At the DFT (r2SCAN) level, U₂RuGa₈ (#123) (+2.4% uniaxial strain along [001], other dimensions held) (remark: not the ground state; doubtful) shows a magnetic moment per atom of 0.46 μB/atom. According to DFT (r2SCAN), TaNbW6 (Amm2) has an atomic volume of 16.4 A^3/atom. According to AK13, SnGeS₂Se₂ (#8) (+2% biaxial strain in the (100) plane, other dimensions held) (remark: doubtful) has an electron band mass of 0.60 m_0. At the MACE-MPA-0 (machine-learned potential) level, Sc2InGaO6 (R3) (-0.75% uniaxial strain along [11-20]) shows an E(ε) − E(0) of 0.402 meV/atom and a uniaxial stress (+ tensile, − compressive) of -1.452 GPa. In experiments on NbNi3 (Pmmn), the volume is 12.44 Å³/atom (diffraction). At the r²SCAN-L level, delta-NbNi₃ shows an atomic volume of 12.2 A^3/atom. At the TPSS level, La2SnI2 (R-3m) (remark: doubtful: the gap is so narrow that the bands may be inverted) shows an electron band mass of 0.29 m_0. At the HSE06+D3 level, C₄H₅BrN₂O (#2) (-3% biaxial strain in the (001) plane) shows a theoretical Eg of 5.09 eV. At the hybrid DFT (HSE06) level, Pd3Au2Ga2 (C2/m) (-2% uniaxial strain along [001]) shows a theoretical Eg of 0.00 eV.